When the reaction Ni(acac)2(g) + 2/3 Si3H8(g) → NiSi2(s) + 3 C2H2(g) + 4 CO(g) + 20/3 H2(g) (acac: acetylacetonate) is calculated with CCSD(T) with measured sublimation enthalpies and rev-vdW-DF2's formation energy of the solid, the reaction enthalpy at 298 K is 8.44 eV.
We ran binary-encounter-Bethe (BEB) theory on Hartree-Fock orbitals with an ωB97M-V threshold on gaseous Bi(NMe2)2 (name: bis(dimethylamido)bismuth) (remark: not checked against measurements) and found that its peak total electron-impact ionization cross section is 20.4 Å² and its electron energy at the peak of the ionization cross section is 70 eV.
We ran r²SCAN on r²SCAN+rVV10 geometries on a Cl atom (bonded to 3 Cu of the surface) of reacted Al2Cl6 (split into Al2Cl5 (on Cu) and Cl (on Cu)) on clean Cu(111) (coverage = 1.14/nm2) (remark: other products may be lower) and found that its Bader charge of Cl (ground state) is -0.53 e, its Bader charge of Cl (with the core hole, counting its charge) is -0.02 e and its adsorbate's gain of Bader electrons with the core hole (which overstates the charge transfer) is 0.60.
Experimentally, AlHfPd2 (Fm-3m) has a = 6.367 Å (295 K, powder X-ray diffraction). When L21 AlHfPd2 is calculated with DFT-PBEsol (remark: the lattice has imaginary phonons at 295 K in one or more functionals), the lattice constant a is 6.355 Å.
We ran DFT-PBEsol on the Mg-Ni-Ga compound Mg3Ni2Ga (space group Fd-3m) (at the r2SCAN equilibrium geometry) and found that its mean Fermi velocity is 5.29 ×10⁵ m/s.
We ran r²SCAN+rVV10 on the reaction Al(CH3)3(g) + NH2* → NH(Al(CH3)2)* + CH4(g) (exchange with a surface group; the two bonds swap partners) at a surface Al atom on otherwise H-terminated AlN(0001) (three-quarters of the surface atoms H-terminated, an adjacent Al among them, A = 1.00 nm² per cell) (remark: the surface rearranged as it relaxed) and found that its length of the new Al-N bond in the product is 1.92 Å.
When AlEt3 adsorbed on Si0.5Ge0.5(100)-(2×1), with one H on each dimer atom (molecularly adsorbed at 0.82 per nm²) is calculated with r²SCAN+rVV10 in VASP (remark: not checked against measurements; one random arrangement of the alloy; counts from the monomer, though the vapour can be largely dimers; at best metastable, as a reacted form is lower in r2SCAN+rVV10), the adsorption energy (negative if bound) is -0.75 eV.
When Y solute atom at an Ir lattice site, coherent TB on (111), in iridium (Ir) (space group Fm-3m) is calculated with DFT (r2SCAN) (remark: not checked against measurements; the reference site may not be converged), the segregation energy (on the site nearest the fault plane, negative if bound) is -0.120 eV and the segregation energy (on the lowest site near the fault, negative if bound) is -0.205 eV.
When a surface O atom (bonded to 3 Hf, and to Hf of the adsorbate; 1.2 Å below the adsorbate-free surface's top heavy atom) beside the adsorbed product of the step O-H* + Hf(MeCp)2Me(OMe) → O-Hf(MeCp)Me(OMe)* + MeCpH on hydroxylated monoclinic HfO2(-111), with 2.3 terminal OH and 2.3 bridging OH per nm² (coverage 0.76 per nm²) is calculated with r²SCAN ΔSCF on r²SCAN+rVV10 geometries (remark: its lab check passed, but had no case like this; the product may have lower forms), the core-level O 1s binding energy (from the vacuum level of the adsorbate-free surface, calibrated to one measured line) is 535.18 eV, the core-level O 1s binding-energy shift (relative to the substrate's own line) is -0.02 eV, the initial-state part of the O 1s shift (relative to the substrate's own line) is -0.05 eV and the final-state (screening) part of the O 1s shift (relative to the substrate's own line) is 0.03 eV.
When rhodium silicide (Rh2Si) (space group Pnma) is calculated with r²SCAN + spin-orbit coupling (remark: not checked against measurements), the ballistic conductance per area (across the (111) plane) is 0.488 ×10¹⁵ S/m² and the ballistic conductance per area (mean over all planes) is 0.504 ×10¹⁵ S/m².
When a random distribution of calcium vacancies in calcium disilicide (CaSi2) (space group R-3m) (6.1 defects per 100 lattice sites, i.e. 18% of the Ca sublattice) is calculated with r²SCAN on PBEsol geometries, the density of states at the Fermi level is 0.20 states/(eV atom).
We ran RPBE//rev-vdW-DF2 on the loss of one Cl atom from adsorbed SiCl2 to the Rh(211) surface, leaving SiCl* and Cl* and found that its activation barrier from the adsorbed reactant is 0.02 eV and its energy of the transition state relative to the gas-phase reactant is -2.79 eV.
When an O vacancy near the interface of Al2O3 on GaN(0001) (4.7 Å into the amorphous Al2O3 from interface 2, the N face, (000-1), of GaN against Al2O3, at a site bonded to 3 Al) is calculated with hybrid DFT (HSE06) (remark: one site in one model; this method missed its lab check), the isotropic Al-27 hyperfine coupling of the atom with the most spin (charge state +1) is 325.8 MHz.
We ran DD-RSH-CAM on the point defect Cr_{Cd} in hexagonal cadmium selenide (remark: this method missed its lab check) and found that its highest stable charge is 1 e and its lowest stable charge is 0.00 e.
When the bond-breaking step that turns adsorbed Al(C2H5)F2 into adsorbed Al(C2H5)F plus fluorine adatom on Al/Ni-terminated NiAl(110) is calculated with optB88-vdW//rev-vdW-DF2 (remark: this method puts whole depositions too far uphill), the reaction energy (each species adsorbed separately) is 0.72 eV.
When the bond-breaking step that turns adsorbed Al(CH3)2ClF into adsorbed Al(CH3)2Cl plus fluorine adatom on Al/Ir-terminated IrAl(110) is calculated with rev-vdW-DF2, the Al-F distance in the transition state (breaking bond) is 2.65 Å, the magnitude of the transition state's imaginary frequency (rigid slab) is 115 cm-1, the net Bader charge on the adsorbate in the transition state is -0.51 e and the zero-point correction to the forward barrier is -0.04 eV.